First-principles data

compound & space group & case & method & remark & result & measured \\
\hline
AuCu$_{5}$Sn$_{2}$ & I4/mmm, tetragonal & - & MACE-MPA-0 (machine-learned potential) & - & isotropic shear modulus μ (Hill approximation) 27.95 GPa; isotropic Young's modulus in the Voigt–Reuss–Hill (VRH) scheme 77.29 GPa; second-order elastic constant C$_{11}$ 140.8 GPa; second-order elastic constant C$_{12}$ 92.98 GPa; second-order elastic constant C$_{13}$ 95.72 GPa; second-order elastic constant C$_{33}$ 137.1 GPa & - \\
AgLi$_{2}$PS$_{4}$ & I$\bar{4}$2m, tetragonal & - & hybrid DFT (HSE06) & - & effective mass of electrons 0.65 mₑ & - \\
SrPdNi4 & P-6m2 & - & DFT (PBEsol) & - & second-order elastic constant C$_{13}$ 96.03 GPa; second-order elastic constant C$_{33}$ 246.9 GPa; second-order elastic constant C$_{44}$ 65.57 GPa; max. atomic spin moment m$_{s}$ 0.542 μB; Poisson's ratio from the Hill-averaged bulk and shear moduli 0.304; longitudinal sound velocity v$_{l}$ (polycrystalline) 5.040 km/s & - \\
CdCl$_{6}$Ta$_{2}$ & C2/m, monoclinic & on the lattice of V2CdCl6 & r²SCAN+D3(BJ) & without LO-TO splitting & top zone-centre optical mode 331 cm^-1 & - \\
CdHg2ZnTe3S & Cm & - & DFT (LDA) & doubtful: it includes the strain energy of another functional's geometry & energy of mixing ΔE$_{mix}$ (reference states: CdHg$_{2}$ZnTe$_{4}$ and CdHg$_{2}$ZnS$_{4}$, both in space group Cm) 25.32 meV atom⁻¹ & - \\
Sn4Se3S & Cm & - & DFT (r2SCAN) & - & E$_{form}$ -0.38 eV per atom & - \\
F$_{3}$InV & Pm$\bar{3}$m, cubic & -3% biaxial strain in the (111) plane & PBE0 & - & magnetization M 0.00 μ_B/atom & - \\
ordered In$_{0.4}$Ga$_{0.6}$As$_{0.8}$Sb$_{0.2}$ & R3m, rhombohedral & +1% biaxial strain in the (0001) plane & hybrid DFT (HSE06) & - & cell volume per atom 26.8 Å^3/atom & - \\
rutile tantalum dioxide & P4$_{2}$/mnm, tetragonal & - & DFT (r2SCAN) & - & cell volume per atom 11.7 Å^3/atom & TaO2 (I41/a): volume 11.31 Å³/atom (diffraction) \\
LiIn2SbTe2 & I-4m2 & +0.75% biaxial strain in the (110) plane & TM & - & calculated band gap E$_{g}$ 0.67 eV & - \\
SrPdAl3 & Fmm2 & - & SCAN+rVV10 & - & cell volume per atom 20.5 Å^3/atom & - \\
CdLaMgSc & Imm2, orthorhombic & - & SG4 & - & D(E) averaged from about 0.4 eV below to about 0.4 eV above E$_{F}$ 1.071 states/eV per atom & - \\
Ba$_{2}$InOSr & P4/mmm, tetragonal & - & MS2 & - & D(E) averaged from about 0.2 eV below to about 0.2 eV above E$_{F}$ 0.718 states/eV per atom & - \\
modderite (cobalt arsenide) & - & - & DFT (r2SCAN) & - & D(E) averaged from about 0.4 eV below to about 0.4 eV above E$_{F}$ 0.549 states/eV per atom; maximum zone-centre vibrational frequency of the computational cell 303.7 cm^-1 & - \\
Ge$_{2}$LaPt$_{2}$Ti & P$\bar{3}$m1, trigonal & - & hybrid DFT (HSE06) & - & minimum optical phonon frequency ω$_{min}$ at the Γ point (imaginary modes negative) -26.75 cm^-1 & - \\
cobalt digermanide & Fm$\bar{3}$m, cubic & - & SCAN & - & D(E) averaged from about 0.2 eV below to about 0.2 eV above E$_{F}$ 0.422 states/eV per atom; Fermi-surface average of v$_{F}$ 6.476 10⁵ m/s & - \\
Cs2SrMnI4Br2 & I4/mmm & - & DFT (r2SCAN) & - & cell volume per atom 42.6 Å^3/atom & - \\
AsF$_{4}$ & P1, triclinic & at 3 GPa & HSE06+D3(BJ) & - & cell volume per atom 12.5 Å^3/atom & - \\
KCdSbI5Br & P1 & - & DFT (PBEsol) & - & isotropic shear modulus μ (Hill approximation) 4.16 GPa; isotropic Young's modulus in the Voigt–Reuss–Hill (VRH) scheme 11.01 GPa; Poisson's ratio from the Hill-averaged bulk and shear moduli 0.323; longitudinal sound velocity v$_{l}$ (polycrystalline) 1.897 km/s; transverse elastic wave velocity in the polycrystal 0.971 km/s & - \\
ordered Ga$_{0.5}$Al$_{0.5}$N & Cm, monoclinic & - & hybrid DFT (HSE06) & - & calculated min. direct gap 4.287 eV & - \\
Ba$_{4}$CuPt$_{2}$Sb$_{4}$Zn & Imm2, orthorhombic & - & MACE-MPA-0 (machine-learned potential) & - & bulk modulus 44 GPa & - \\
Al$_{2}$Te$_{5}$ & Cmc2$_{1}$, orthorhombic & - & PET-OMAD-S+D3(BJ) (machine-learned potential) & - & cell volume per atom 28.8 Å^3/atom & - \\
BeP$_{4}$Si$_{2}$Zn & I$\bar{4}$, tetragonal & - & DFT (r2SCAN) & - & static dielectric constant 10.6 & - \\
Ge$_{2}$O$_{8}$TaY & I$\bar{4}$m2, tetragonal & - & DFT (LDA) & - & cell volume per atom 11.7 Å^3/atom & - \\